Computed values

When ordered ZnSe0.5Te0.5 in P3m1 is calculated with LDA, the heat of formation is -0.5 eV per atom.
When Ba2SrCa15 in C2/m is calculated with MACE-MPA-0 (machine-learned potential), the heat of formation is 0.0 eV per atom.
In the lab, NbN (phase not stated) shows a formation enthalpy of -246.86 kJ/mol, or -1.2793 eV/atom (298 K). When delta′-NbN in P63/mmc is calculated with r2SCAN+rVV10 (remark: doubtful: it includes the strain energy of another functional's geometry), the heat of formation is -1.3 eV per atom.
We ran MS2 on ordered Ga0.5Al0.5P in P3m1 (remark: doubtful: it includes the strain energy of another functional's geometry) and found that its heat of formation is -0.6 eV per atom.
When Ni6Al2In7 in R3 is calculated with LDA (remark: doubtful: it includes the strain energy of another functional's geometry), the heat of formation is -0.2 eV per atom.
We ran optB88-vdW on CoRhCu2Al8 in P422 (remark: doubtful: it includes the strain energy of another functional's geometry) and found that its heat of formation is -0.4 eV per atom.
When CoAsP in P21 is calculated with PBE, the heat of formation is -0.4 eV per atom.
As measured, HfSiO4 (hafnon (zircon structure), I41/amd) has a formation enthalpy of -2050.6 kJ/mol, or -3.5422 eV/atom (298 K, drop solution calorimetry). We ran r2SCAN on HfSiO4 in Pmma (remark: doubtful: it includes the strain energy of another functional's geometry) and found that its heat of formation is -3.3 eV per atom.
When Sr2Pb2ZrSnTi2O12 in I4mm is calculated with r2SCAN (remark: doubtful: it includes the strain energy of another functional's geometry), the heat of formation is -2.8 eV per atom.
We ran RPBE on K2ReI6 in Fm-3m (remark: doubtful: it includes the strain energy of another functional's geometry) and found that its heat of formation is -0.8 eV per atom.
We ran PBE on PbSiS3 in R3c and found that its heat of formation is -0.5 eV per atom.
When In2GaAl3N6 in Cm is calculated with PBE (remark: doubtful: it includes the strain energy of another functional's geometry), the heat of formation is -0.7 eV per atom.
When Ag3NbO4 in C2/c is calculated with PBEsol, the heat of formation is -1.2 eV per atom.
We ran PBE on HfGe2SiO8 in Cmmm (remark: doubtful: it includes the strain energy of another functional's geometry) and found that its heat of formation is -2.2 eV per atom.
We ran PBE on ZrP2 in Pnma (remark: doubtful: it includes the strain energy of another functional's geometry) and found that its heat of formation is -1.0 eV per atom.
We ran PBE on Ag6AsPS8 in Pm (remark: doubtful: it includes the strain energy of another functional's geometry) and found that its heat of formation is -0.1 eV per atom.
We ran LDA on Cu2CdSnTe2S2 in Fmm2 (remark: doubtful: it includes the strain energy of another functional's geometry) and found that its heat of formation is -0.2 eV per atom.
When NbW3 in Fm-3m is calculated with PET-MAD-S 1.6 (machine-learned potential), the heat of formation is 0.0 eV per atom.
We ran PBEsol+D3 on ordered Al1.5In0.5O3 in R3 and found that its heat of formation is -2.7 eV per atom.
We ran PET-OMat-S (machine-learned potential) on MoSeTe in P3m1 (remark: doubtful: it includes the strain energy of another functional's geometry) and found that its heat of formation is -0.4 eV per atom.
We ran PBE on Ti3Cr3S in Cm (remark: doubtful: it includes the strain energy of another functional's geometry) and found that its heat of formation is -0.1 eV per atom.
When SnGe2N4 in P21/m is calculated with PBEsol+D3(BJ) (remark: doubtful: it includes the strain energy of another functional's geometry), the heat of formation is -0.1 eV per atom.
When TiNbSi4 in P21/m is calculated with SevenNet-0 (machine-learned potential), the heat of formation is -0.6 eV per atom.
We ran RPBE on W2CoB2 in Immm (remark: doubtful: it includes the strain energy of another functional's geometry) and found that its heat of formation is -0.4 eV per atom.
We ran PBEsol on TaAs in I41md and found that its heat of formation is -0.6 eV per atom.
We ran WC on SiGeC4N8 in P-43m and found that its heat of formation is 0.0 eV per atom.
We ran optB88-vdW on maslovite (PtBiTe) (remark: doubtful: it includes the strain energy of another functional's geometry) and found that its heat of formation is -0.3 eV per atom.
When Pb2Sn2Te3Se in I4/mmm is calculated with PBEsol, the heat of formation is -0.3 eV per atom.
When a two-dimensional crystal of TiSnS2Se2 in Pm (1 monolayer) is calculated with optB88-vdW (remark: doubtful: it includes the strain energy of another functional's geometry), the heat of formation is -0.8 eV per atom.
When CdTiO3 (R-3) is measured, the formation enthalpy is -1231 kJ/mol (298 K, Barin's thermochemical tables). We ran SevenNet-0 (machine-learned potential) on ilmenite CdTiO3 and found that its heat of formation is -2.3 eV per atom.
We ran r2SCAN+D3(BJ) on Hg3Zn3Se3Te2S in P31m and found that its heat of formation is -0.5 eV per atom.
We ran MACE-MPA-0 (machine-learned potential) on FeNi2Zn in Pmmm and found that its heat of formation is -0.1 eV per atom.